{"compound": "IrGaGe", "space_group": "Cm", "method": "r2SCAN meta-GGA", "computed bandgap energy [eV]": 0.00}
{"compound": "SiS2", "space_group": "No. 33", "method": "r2SCAN meta-GGA", "magnetic moment per atom [μ_B/atom]": 0.00}
{"compound": "LiBaBr3", "space_group": "No. 63", "method": "r2SCAN+rVV10", "E_form [eV/atom]": -2.21}
{"compound": "Pb2CoTaO6", "space_group": "No. 225", "system": "no spin", "method": "r2SCAN+U", "average volume per atom [Å³/atom]": 12.0}
{"compound": "RbLiBr2", "space_group": "Cmc21", "method": "r2SCAN meta-GGA", "average volume per atom [Å³/atom]": 31.7, "measured": "RbLiBr2 (Cmcm): volume = 31.56 Å³/atom (diffraction)"}
{"compound": "CaPd3", "space_group": "Pm-3m", "method": "r2SCAN meta-GGA", "electrical resistivity of a square nanowire 8 nm wide at 300 K (r2SCAN) [uOhm cm]": 30.1}
{"compound": "YCrF6", "space_group": "No. 148", "method": "r2SCAN+U", "crystal density [g/cm3]": 4.96, "decomposition energy (negative if stable) [meV/atom]": 168}
{"compound": "AgPbBiF8", "space_group": "No. 82", "method": "r2SCAN meta-GGA", "average volume per atom [Å³/atom]": 15.6}
{"compound": "CaYSi4", "space_group": "No. 119", "method": "isotropic Eliashberg theory in r2SCAN", "superconducting Tc within the isotropic approximation to Eliashberg theory [K]": 2.4}
{"compound": "LaTeCl", "space_group": "P4/nmm", "method": "r2SCAN+rVV10", "low-frequency dielectric constant": 16.5}
{"compound": "TlCuZrSe3", "space_group": "Cmcm", "method": "derived from perturbation theory for the dielectric response (r2SCAN)", "largest principal refractive index": 3.64, "maximum principal value of the zirconium Born effective charge tensor [e]": 8.20}
{"compound": "BeGeN2", "space_group": "No. 33", "method": "r2SCAN+rVV10", "magnetic moment per atom [μ_B/atom]": 0.00}
{"compound": "CsAgTe", "space_group": "No. 198", "method": "r2SCAN+rVV10", "magnetic moment per atom [μ_B/atom]": 0.00}
{"compound": "WO3", "space_group": "Ima2", "method": "r2SCAN+U", "E_form [eV/atom]": -2.18, "measured": "WO3 (P21/c): formation enthalpy = -201.45 kcal/mol (298 K, yellow form)"}
{"compound": "HfZrO2Se2", "space_group": "No. 99", "method": "r2SCAN with independent particles and HSE06's gap, at long wavelengths", "static birefringence Δn (IPA)": 0.377, "zero-frequency IPA refractive index n(0)": 2.71}
{"compound": "CrBO3", "space_group": "No. 167", "method": "r2SCAN+U+rVV10", "crystal density [g/cm3]": 4.27, "decomposition energy (negative if stable) [meV/atom]": -54}
{"compound": "Rb2AgAsCl6", "space_group": "No. 225", "method": "r2SCAN+rVV10", "average volume per atom [Å³/atom]": 26.9}
{"compound": "EuPt4B", "space_group": "No. 191", "system": "U: 5, valence: 2", "method": "r2SCAN+U, with Eu²⁺ and U = 5 eV", "top of the occupied 4f states (r2SCAN+U) [eV]": -0.8, "lowest empty 4f level in r2SCAN+U [eV]": 9.3}
{"compound": "Ba3O2(O2)", "space_group": "No. 44", "method": "r2SCAN, of the electrons alone, at long wavelengths", "refr. index": 1.916, "birefringence": 0.062}
{"compound": "Zr2TiSb", "space_group": "No. 82", "method": "r2SCAN meta-GGA", "average volume per atom [Å³/atom]": 21.8}
{"compound": "YPdIn2", "space_group": "No. 63", "method": "r2SCAN, from the Fermi surface", "average Drude plasma frequency [eV]": 3.67}
{"compound": "Nb2W", "space_group": "No. 139", "method": "r2SCAN meta-GGA", "crystal density [g/cm3]": 11.89, "atomization energy per atom [eV/atom]": 6.97, "density of states at the Fermi level [per eV per atom]": 0.99}
{"compound": "Hf2AuN", "space_group": "No. 194", "method": "DFT (PBEsol)", "magnetic moment per atom [μ_B/atom]": 0.00}
{"compound": "CaThBe2Si2", "space_group": "No. 164", "method": "r2SCAN meta-GGA", "electrical resistivity at 300 K [uOhm cm]": 23.6}
{"compound": "LiCeNSe", "space_group": "No. 129", "method": "r2SCAN+D4", "average volume per atom [Å³/atom]": 17.6}
{"compound": "TaTe3", "space_group": "No. 11", "system": "wavelength: 633, thickness: 10", "method": "r2SCAN, from the optical spectrum", "Drude plasma frequency [eV]": 3.55}
{"compound": "Na3Hg6Sn4F23", "space_group": "P1", "method": "r2SCAN with independent particles and HSE06's gap, at long wavelengths", "static birefringence Δn (IPA)": 0.407, "zero-frequency IPA refractive index n(0)": 1.74}
{"compound": "ThBe2H3", "space_group": "No. 164", "method": "r2SCAN meta-GGA", "E_form [eV/atom]": -0.15}
{"compound": "LaTcRh2Si2", "space_group": "No. 65", "method": "r2SCAN meta-GGA", "computed bandgap energy [eV]": 0.00}
{"compound": "SrIr2As2", "space_group": "No. 139", "method": "r2SCAN+rVV10", "computed bandgap energy [eV]": 0.00}
{"compound": "TaO(PO4)", "space_group": "No. 15", "method": "DFT (PBEsol)", "E_form [eV/atom]": -2.64}
{"compound": "Li2Be2SbAs", "space_group": "No. 156", "method": "r2SCAN meta-GGA", "average volume per atom [Å³/atom]": 15.2}